First-principles data

formula, symmetry, case, method, remark, result, experiment
KAlSe2, "I4/mcm, no. 140", "(001) biaxial strain, ε = +2.4%", DFT-PBEsol, -, median optical transition energy 5.809 eV; E(ε) − E(0) 4.683 meV/atom; avg. in-plane stress (+ = tension) 1.204 GPa, -
C26H26S2, "P-1, no. 2", at 3 gigapascals, rVV10, doubtful: the cell isn't fully relaxed, effective mass of electrons 2.33 mₑ, -
AlAsSSe3, P1, +1.6% uniaxial strain along [010], GW (G0W0@r2SCAN), -, computed electronic band gap 2.50 eV, -
L12 Fe3Ge, -, "(001) biaxial strain, ε = +2%", DFT-r2SCAN, -, density ρ 8.009 g/cm³; avg. NN distance rNN 2.582 Å; shortest Ge–X distance (X in the first shell) 2.582 Å; longest Ge–neighbour distance in the first coordination sphere 2.643 Å; out-of-plane strain normal to (001) -2.785 %, -
ZnAl2SiN4, I-42m, -, DFT-PBEsol, -, C33 292.1 GPa; C44 175.0 GPa; Hill-averaged Poisson ratio 0.257; longitudinal wave velocity of the polycrystalline aggregate 9.475 km/s; polycrystalline shear wave velocity 5.421 km/s; θD from elastic constants 822.8 K, -
MgZn3S2Se2, Pmm2, -, HSE12s, -, computed electronic band gap 3.02 eV, -
Te2SeSO8, "Cm, no. 8", +0.5% strain applied along the [010] axis, DFT-r2SCAN, -, hole effective mass (harmonic mean over directions) 3.471 mₑ; E(ε) − E(0) 0.202 meV/atom; uniaxial stress (tension positive) 1.149 GPa, -
Ta8Nb2VMo, I4/mmm, -, DFT-r2SCAN, -, V/N 17.5 Å^3/atom, -
InGa3Al3As7, "R3m, no. 160", -, DFT-PBEsol, -, V/N 23.5 Å^3/atom, -
MgBe3S3Se, "Pmm2, no. 25", -, PET-OMat-S (machine-learned potential), -, frequency of the lowest Γ-point optical mode (negative values denote imaginary frequencies) 101.9 cm^-1, -
C6Cl2N2S4, "P2_1/c, no. 14", +2.4% biaxial (001) strain at constant perpendicular cell length, r2SCAN+D3(BJ), doubtful, hole effective mass (harmonic mean over directions) 3.638 mₑ, -
NbNi2, "Fd-3m, no. 227", "(001) biaxial strain, ε = +1.6%", MN15-L, -, DOS within ~0.2 eV of EF 1.702 states/eV per atom, -
Ag2PdF3Br, "Amm2, no. 38", -, rMGGAC, -, effective mass of electrons 0.91 mₑ, -
Rb2Li2SeTe, "P4mm, no. 99", -, MN12-SX, -, computed electronic band gap 2.63 eV, -
Ba3SiSe, "Imma, no. 74", -, DFT (LDA), doubtful: the gap is so narrow that the bands may be crossed or inverted, computed electronic band gap 0.14 eV, -
Au5Al3, "Cmmm, no. 65", -, DFT-r2SCAN, -, V/N 16.4 Å^3/atom, -
CsCl-type CoSi, Pm-3m, -, WC, -, V/N 10.5 Å^3/atom, -
KTlInTiCl6, "R3, no. 146", +2% biaxial (11-20) strain at constant perpendicular cell length, DFT-HSE06, -, computed electronic band gap 2.60 eV, -
GaSe2, P1, +0.8% uniaxial strain along [100], PET-OMat-S (machine-learned potential), -, V/N 27.5 Å^3/atom, -
L12 Fe3Ga, -, magnetic configuration: parallel, DFT-r2SCAN, -, V/N 12.1 Å^3/atom, Fe3Ga (Pm-3m): volume 12.67 Å³/atom (diffraction)
Co2PdNi6, "C2/m, no. 12", -, BLYP, -, DOS within ~0.2 eV of EF 1.248 states/eV per atom; spin polarisation near the Fermi level -74.77 %; largest local magnetic moment (spin contribution) 1.726 μ_B, -
NbAl4, I4/m, -, r2SCAN+D3(BJ)-ATM+SOC, -, DOS within ~0.2 eV of EF 0.490 states/eV per atom, -
Ba2AlP2, "Cmc2_1, no. 36", -, PET-OMat-S (machine-learned potential), -, G_Hill 18.75 GPa; E_Hill 47.39 GPa; Hill-averaged Poisson ratio 0.264; longitudinal wave velocity of the polycrystalline aggregate 3.869 km/s; polycrystalline shear wave velocity 2.191 km/s; θD from elastic constants 231.1 K, -
Zr4Ti2WBi, "Amm2, no. 38", -, DFT-PBEsol, -, DOS within ~0.2 eV of EF 0.894 states/eV per atom; G_Hill 32.98 GPa; E_Hill 90.27 GPa; Hill-averaged Poisson ratio 0.369; longitudinal wave velocity of the polycrystalline aggregate 4.244 km/s; polycrystalline shear wave velocity 1.935 km/s, -
Y4FeRuCo2, "Pm, no. 6", "(010) biaxial strain, ε = -0.75%", DFT-r2SCAN, -, net magnetic moment μ 0.37 μB per atom, -
Li2PbGeS3Se, "Cm, no. 8", -, PET-OMat-S (machine-learned potential), without LO-TO splitting, highest phonon wavenumber at q = 0 (without LO–TO splitting) 372 cm^-1, -
Hf3ZrS8, R-3m, "+3.6% uniaxial strain along [1-100], other dimensions held", rev-vdW-DF2, doubtful: two programs disagree under rev-vdW-DF2, E(ε) − E(0) 11.67 meV/atom, -
LuFe2CoC, "P4/mmm, no. 123", same cell size and shape as ScFe2CoC, DFT-r2SCAN, -, avg. NN distance rNN 2.094 Å; average distance from the Lu site to its 12 nearest neighbors 2.741 Å, -
Ag2Si3, "P6_3/mmc, no. 194", -, PET-OMAD-S (machine-learned potential), -, ΔHf 0.34 eV/atom, -
Ti4CoNi3, P-1, P-1 order with 50% unlike pairs, DFT-r2SCAN, -, ΔHf -0.38 eV/atom, -
CrMo2Mn6Si3, C2/m, -, DFT-r2SCAN, -, density ρ 7.922 g/cm³; avg. NN distance rNN 2.437 Å; a-axis length 8.094 Å; lattice parameter b 5.628 Å; cell parameter along the c axis 6.326 Å; β (conventional cell) 106.9 °, -
Y3AsS3, "Cm, no. 8", same cell size and shape as In3AsS3, GW (G0W0@r2SCAN), -, absorption edge at α = 10 μm⁻¹ 3.089 eV; reflectivity R(λ = 589 nm) 19.23 %; real refractive index (589 nm) 2.562; imaginary refractive index (589 nm) 0.000; real refractive index (193 nm) 2.052; imaginary refractive index (193 nm) 1.648, -